Calculations on hexagonal PrCd₃As₃ [No. 194] with DFT-r2SCAN yield a formation energy per atom of -0.64 eV atom⁻¹. With DFT-r2SCAN, we obtain for NaMn2As2 [P-3m1] a formation energy per atom of -0.53 eV atom⁻¹. With r2SCAN+U+rVV10, we obtain for monoclinic Fe₂OCl₄ [No. 12] a net magnetic moment μ of 0.00 μB per atom. With DFT-r2SCAN, we obtain for tetragonal Mn₄Pt₅Ga₂ [No. 99] a formation energy per atom of -0.64 eV atom⁻¹. Calculations on tetragonal SmMg₄Tl₅ [No. 83] with DFT-r2SCAN yield a density ρ of 8.54 g/cm3, a formation energy with respect to competing phases of 39 meV per atom and a D(EF) of 0.45 per eV per atom. Calculations on CsAgSiCl6 [P21] with r2SCAN+rVV10 yield a volume per atom of 28.0 Å3/atom. With DFT-HSE06, we obtain for monoclinic Ba₂SrTe₄ [No. 12] a calculated electronic band gap of 1.53 eV. With r2SCAN+rVV10, we obtain for Tl2PtS2 [Pbam] a shear modulus G of 11 GPa and a Young modulus of 30 GPa. With r2SCAN+U, we obtain for NaMnO2 [I41/amd] a shear modulus G of 77.8 GPa and a Young modulus of 190 GPa. With derived from G0W0 with the Bethe-Salpeter equation (from r2SCAN), we obtain for orthorhombic RbKO [No. 62] a calculated absolute deviation of the optical gap from 3.9 eV of 0.04 eV. Calculations on Hf2CoCu [Fm-3m] with DFT-PBE yield a calculated electronic band gap of 0.00 eV. Calculations on VPH4Cl3 [P63mc] with DFT-r2SCAN yield a volume per atom of 16.6 Å3/atom. With r2SCAN+rVV10, we obtain for rhombohedral BiOI (bismuth oxyiodide) [No. 166] a density ρ of 7.67 g/cm3, a formation energy with respect to competing phases of 132 meV per atom and an atomisation energy per atom of 3.25 eV atom⁻¹. As measured, BiOI (P4/nmm) has a density of 7.922 g/cm³. Calculations on La2CoMoO6 [P21/c] with r2SCAN+U yield a density ρ of 6.83 g/cm3 and a formation energy with respect to competing phases of 8 meV per atom. Calculations on beta-gallium oxyhydroxide with optB86b-vdW yield a volume per atom of 8.1 Å3/atom. In the lab, GaO(OH) (Pnma) shows a volume of 8.22 Å³/atom (293 K, diffraction). Calculations on LaRhBi [F-43m] with DFT-r2SCAN yield a shear modulus G of 18 GPa and a Young modulus of 51 GPa.